First-principles data

We ran r2SCAN on Pb3InO [Pm-3m] and found that its formation enthalpy is -0.32 eV per atom.
When AlPS2Te2 [P1] is calculated with mTASK (remark: doubtful), the harmonic average of the effective mass of holes over crystal directions is 1.004 m_e.
We ran r2SCAN on TiTa2Nb3 [P4/mmm] (+3% uniaxial strain along [110], other dimensions held) (remark: without LO-TO splitting) and found that its highest optical phonon frequency at Γ is 203 1/cm.
When ZrSn3Se8 [P2/m] is calculated with r2SCAN+rVV10, the bulk modulus B is 31 GPa.
We ran r2SCAN on Cs3Au2Br [Immm] (at 4 GPa) (remark: without LO-TO splitting) and found that its highest optical phonon frequency at Γ is 129 1/cm.
We ran PET-OMat-S (machine-learned potential) on MgSc2SiO6 [R-3] and found that its lowest optical-branch frequency at the BZ center (negative for an imaginary mode) is 209.1 1/cm, its average lattice thermal conductivity at room temperature is 9.356 W/mK, its phonon thermal conductivity κ_ph in the plane normal to c at room temperature is 9.667 W/mK, its c-axis κ_lat at room temperature is 8.735 W/mK and its orientation-averaged phonon thermal conductivity at room temperature for isotopically pure material is 9.395 W/mK.
Experimentally, SnS2 (P-3m1) has a thermal conductivity of 3.45 W/(m K) (nanostructure, 16 nm, in the basal plane, 295 K, microfabricated thermoelectric measurement platform). When 2H-SnS2 (applied [1-100]–[0001] shear of +2.25%) is calculated with PET-MAD-S 1.6+D3(BJ) (machine-learned potential), the lowest optical-branch frequency at the BZ center (negative for an imaginary mode) is 201.4 1/cm, the average lattice thermal conductivity at room temperature is 10.31 W/mK, the phonon thermal conductivity κ_ph in the plane normal to c at room temperature is 14.59 W/mK, the c-axis κ_lat at room temperature is 1.752 W/mK and the orientation-averaged phonon thermal conductivity at room temperature for isotopically pure material is 10.54 W/mK.
When KSrCO3F [P-6m2] is calculated with r2SCAN, the conduction-band effective mass is 0.61 m_e.
We ran HSE06+D3(BJ) on MgSnS3 [R-3] (remark: without LO-TO splitting) and found that its highest optical phonon frequency at Γ is 382 1/cm.
We ran r2SCAN on Zr2NbC2 [C2/c] and found that its V/N is 14.9 Å^3/atom.
When Hf2GaN [R3m] is calculated with OFR2, the calculated E_gap is 0.00 eV.
When In2YSi2 [I4/mmm] (on the lattice of Mg2YSi2) is calculated with HSE06, the electronic DOS in a window of about ±0.2 eV centered on the Fermi energy is 0.469 states/eV per atom.
When GeAs4STe6 [P-3m1] is calculated with LDA, the formation enthalpy is -0.06 eV per atom.
When monoclinic Y2O3 (uniaxially strained by +0.75% along [100]) is calculated with SevenNet-0+D3(BJ) (machine-learned potential), the E_strained − E_unstrained is 0.272 meV atom⁻¹ and the uniaxial stress σ (positive in tension) is 0.829 GPa.
We ran GFN1-xTB (tight binding) on CaF2-type NiSi2 (applied [110]–[001] shear of +2.25%) and found that its lowest optical-branch frequency at the BZ center (negative for an imaginary mode) is 172.2 1/cm.
When ScAgGaSn [Pmmm] is calculated with PBEsol, the V/N is 18.9 Å^3/atom.
We ran MACE-MPA-0+D3(BJ) (machine-learned potential) on YHOSe [P21/m] ((001) biaxial strain, ε = -4.5%) and found that its V/N is 15.8 Å^3/atom.
When Pb3Ta2O8 [R-3m] (on the lattice of Ba3Ta2O8) is calculated with MACE-MPA-0 (machine-learned potential) (remark: without LO-TO splitting), the highest optical phonon frequency at Γ is 837 1/cm.
We ran PBEsol on InAlB2N4 [I-42m] and found that its V/N is 9.0 Å^3/atom.
We ran PBEsol on SrCaBi2O6 [R3] ((10-10) biaxial strain, ε = -0.75%) and found that its static k value is 20.3.
When Zn2PN3 [Cmc21] (-1% biaxial strain in the (010) plane) is calculated with r2SCAN+D4, the calculated E_g (direct) is 3.908 eV.
When CsHS [P21/m] is calculated with HSE12 (remark: without LO-TO splitting), the highest optical phonon frequency at Γ is 2706 1/cm.
When Zn4STe3 [Pmm2] is calculated with PET-MAD-S 1.6 (machine-learned potential), the formation enthalpy is -0.67 eV per atom.
We ran r2SCAN on kesterite Cu2ZnSnSe4 [I-4] (-2% uniaxial strain along [001]) and found that its mean transverse strain ε_trans is 0.774 %.
We ran PBEsol on Hf2TiVN2 [Pm] and found that its electrical resistivity at 300 K is 39.7 μΩ cm.
We ran AM05 on V4WOs [Cmmm] and found that its electronic DOS in a window of about ±0.2 eV centered on the Fermi energy is 0.488 states/eV per atom.
We ran rMS-RPBEl on In7N3As3Sb [Imm2] and found that its electronic DOS in a window of about ±0.4 eV centered on the Fermi energy is 0.147 states/eV per atom.
When BaSrNb2O6 [Fm-3m] (7.5 GPa) is calculated with PBEsol, the electronic DOS in a window of about ±0.2 eV centered on the Fermi energy is 0.225 states/eV per atom.
We ran r2SCAN on In4AlSb5 [I-4] and found that its lowest optical-branch frequency at the BZ center (negative for an imaginary mode) is 52.60 1/cm, its average lattice thermal conductivity at room temperature is 11.05 W/mK, its phonon thermal conductivity κ_ph in the plane normal to c at room temperature is 11.19 W/mK, its c-axis κ_lat at room temperature is 10.77 W/mK and its orientation-averaged phonon thermal conductivity at room temperature for isotopically pure material is 11.10 W/mK.
We ran r2SCAN on Ga3NAs2 [I-4m2] and found that its density is 5.621 g/cm3, its ⟨d_NN⟩ is 2.245 Å, its length of lattice vector a is 3.751 Å, its cell length c is 15.66 Å and its mean distance between the nitrogen site and the 4 closest atoms is 2.103 Å.
We ran r2SCAN on NaGaAs [C2/m] ((001) biaxial strain, ε = -3%) (remark: without LO-TO splitting) and found that its highest optical phonon frequency at Γ is 280 1/cm.
We ran r2SCAN on PdGe [P4/nmm] and found that its density is 9.450 g/cm3, its ⟨d_NN⟩ is 2.535 Å, its length of lattice vector a is 3.510 Å, its cell length c is 5.108 Å and its mean distance between the palladium site and the 10 closest atoms is 2.758 Å.